Q: What does MS2 give for an ordered Ge0.75Si0.25(11-20) slab (R3m) (4.0 Å film, hydrogen-capped)?
A: The computed direct band gap is 2.494 eV.

Q: What does PBE0@PBE give for an Y2O3(0001) slab (R-3c) (10.0 Å film)?
A: The computed direct band gap is 4.697 eV.
In experiments on bulk Y2O3 (Ia-3), the band gap is 5.6 eV (approximate).

Q: What does HSE06+D3(BJ)-ATM give for a cuprite-structure Ag2O(111) slab (5.4 Å film)?
A: The computed direct band gap is 1.670 eV.
Experiment gives bulk Ag2O (Pn-3m) a band gap of 1.2 eV.

Q: What does GLLB-SC give for an ordered Sc0.5In0.5N(001) slab (I41/amd) (6.8 Å film)?
A: The computed direct band gap is 1.494 eV.

Task: estimate the HSE06@PBE result for an atomically thin sheet of ordered GaSe0.5S0.5 (P3m1) (3 layers).
Answer: computed direct band gap 2.145 eV

Q: What does HSE06@PBE give for the (11-20) surface of MgSiN2 (P3m1) (4.7 Å film)?
A: The computed direct band gap is 2.794 eV.
In experiments on MgSiN2 (Pna21), the smallest direct gap is 6.35 eV (film, optical transmittance).

Task: estimate the HSE06@PBE result for a (001) film of MgZnO2 (about 9 Å thick ({100} on the underlying cubic axes)).
Answer: computed direct band gap 4.125 eV

Q: What does PBEsol give for InGaAlP3 (P3m1)?
A: The computed direct band gap is 1.064 eV.

Q: What does PBE0@PBE give for an atomically thin sheet of rhombohedral MoS2 (5 layers)?
A: The computed direct band gap is 2.639 eV.

Q: What does r2SCAN give for an ordered Sc0.8In0.2N(010) slab (Immm) (6.8 Å film)?
A: The computed direct band gap is 1.233 eV.

Task: estimate the PBE result for delafossite AuAlO2 (R-3m).
Answer: computed direct band gap 2.009 eV

Task: estimate the r2SCAN result for a KSn2AsBr2(11-20) slab (P-6m2) (4.2 Å film).
Answer: computed direct band gap 1.594 eV

Q: What does HSE06 give for ordered Ga0.2Al0.8P (R3m)?
A: The computed direct band gap is 3.010 eV.

Task: estimate the HSE06@PBE result for an In2GaP3(11-20) slab (P3m1) (4.1 Å film).
Answer: computed direct band gap 2.710 eV

Q: What does vdW-DF-cx give for an ordered AlP0.5As0.5(11-20) slab (R3m) (7.9 Å film)?
A: The computed direct band gap is 1.557 eV.

Q: What does HSE06 give for BiSbS3 (R3m)?
A: The computed direct band gap is 0.818 eV.

Task: estimate the rev-vdW-DF2 result for an atomically thin sheet of 2H-MoTe2 (P63/mmc) (1 layer).
Answer: computed direct band gap 1.130 eV
As measured, bulk MoTe2 (P63/mmc) has a smallest direct gap of 1.03 eV (room-temperature photoluminescence).

Task: estimate the HSE06 result for GeSb2SeTe3 (R3m).
Answer: computed direct band gap 0.698 eV

Task: estimate the PBE result for a SiO2(110) slab (I-4) (18.8 Å film).
Answer: computed direct band gap 3.850 eV
Measurements on bulk SiO2 (P42/mnm) find an optical gap of 8.75 eV (single crystal, 290 K, optical absorption threshold).

Task: estimate the PBE result for an atomically thin sheet of GeBi2Te4 (R-3m) (2 layers).
Answer: computed direct band gap 0.643 eV
In experiments on bulk GeBi2Te4 (R-3m), the band gap is 0.18 eV.

Q: What does HSE06 give for a rhombohedral Al4C3(10-11) slab (14.4 Å film)?
A: The computed direct band gap is 2.478 eV.

Task: estimate the PBEsol+D3 result for Cu4OSe (P-43m).
Answer: computed direct band gap 1.127 eV

Q: What does PBE give for an ordered Hg0.5Zn0.5Se(11-20) slab (P3m1) (6.2 Å film)?
A: The computed direct band gap is 1.829 eV.

Q: What does PBE0@PBE give for an ordered Ga0.25Al0.75N(100) slab (Pmn21) (7.8 Å film)?
A: The computed direct band gap is 4.463 eV.
In the lab, Ga0.25Al0.75N (alloy, wurtzite, P63mc) shows a band gap of 5.25 eV (film, 300 K, deep-UV photoluminescence).

Task: estimate the HSE06@PBE result for Bi5SbTe9 (Cm).
Answer: computed direct band gap 0.494 eV

Task: estimate the PBEsol result for the (0001) surface of In2S3 (R-3c) (11.7 Å film).
Answer: computed direct band gap 0.865 eV
In the lab, bulk In2S3 (β, I41/amd) shows a smallest direct gap of 2.03 eV (300 K, optical).

Q: What does HSE06 give for an InAlO3(11-20) slab (R3c) (10.4 Å film)?
A: The computed direct band gap is 3.206 eV.

Task: estimate the HSE06 result for a cubic HgTe(110) slab (F-43m) (6.9 Å film).
Answer: computed direct band gap 1.416 eV
In experiments on bulk HgTe (F-43m), the band gap is 0 eV (a semimetal, at an unstated temperature).

Q: What does HSE06@PBE give for BaTeS2 (P-421m)?
A: The computed direct band gap is 2.001 eV.

Q: What does PBE give for a film with its surfaces parallel to the (110) planes of MgO (about 10 Å thick)?
A: The computed direct band gap is 2.077 eV.

Task: estimate the HSE06@PBE result for an ordered Sn0.5Si0.5O2(010) slab (Cmmm) (9.8 Å film).
Answer: computed direct band gap 2.959 eV

Task: estimate the HSE06 result for a beta-Si3N4(0001) slab (P63/m) (5.9 Å film).
Answer: computed direct band gap 3.508 eV
In the lab, bulk Si3N4 (Fd-3m) shows a band gap of 4.85 eV (powder, soft X-ray emission and absorption).